## indium sulfide InS (space group No. 58)
r2SCAN results
lattice parameter a: 4.707 Å
length of lattice vector b: 10.66 Å
lattice constant c: 3.964 Å
experiment: a = 4.443, b = 10.642, c = 3.94 Å (diffraction, on the paper's own axes)

## titanium gallium silicide Ti6GaSi (space group No. 187)
r2SCAN results
lattice parameter a: 5.658 Å
lattice constant c: 4.558 Å

## AgSnAsTe3 (space group P21/m), In substituting for Sn, 1 in 4
r2SCAN results
lattice parameter a: 8.700 Å
length of lattice vector b: 4.150 Å
lattice constant c: 9.939 Å
average nearest-neighbor distance at the 10-coordinate dopant site: 3.438 Å
relative change in volume per atom: -0.961 %

## rock-salt GaTe (space group No. 225), Fe-on-Ga substitution, sublattice concentration 1/27
r2SCAN results
lattice parameter a: 5.854 Å
average nearest-neighbor distance at the 6-coordinate dopant site: 2.617 Å
relative change in volume per atom: -0.728 %

## ordered Si0.5Ge0.5 (space group No. 2)
PBEsol results
lattice parameter a: 3.933 Å
length of lattice vector b: 6.796 Å
lattice constant c: 6.809 Å

## gallium oxide GaO, thin (110)-oriented layer, with a thickness of about 9 Å
PBEsol results
lattice parameter a: 4.894 Å
length of lattice vector b: 8.694 Å
mean NN distance: 1.861 Å
vertical height h between the lowest and highest atoms: 7.563 Å

## KCuO2, (100) film, about 9 Å thick
PBEsol results
lattice parameter a: 5.400 Å
length of lattice vector b: 11.44 Å
mean NN distance: 2.006 Å
vertical height h between the lowest and highest atoms: 6.710 Å

## VIr3 (space group Pm-3m), As substituting for Ir, 16.7% As
r2SCAN results
lattice parameter a: 3.838 Å
average nearest-neighbor distance at the 12-coordinate dopant site: 2.714 Å
relative change in volume per atom: 2.256 %